Simulation summary

crystal & space group & method & result & observed \\
\hline
monoclinic Ba2Cu(BO3)2 & C2/m, no. 12 & r²SCAN & volume per atom 13.7 Å³/atom & Ba2Cu(BO3)2 (Pnma): volume 14.30 Å³/atom (diffraction) \\
LaZr9O20 & P1 & r²SCAN & effective density of states at the valence band edge at room temperature 7.2e+20 cm⁻³; energy separation to the next valence band of the same spin 0.09 eV; energy distance to the opposite-spin VBM 0.02 eV & - \\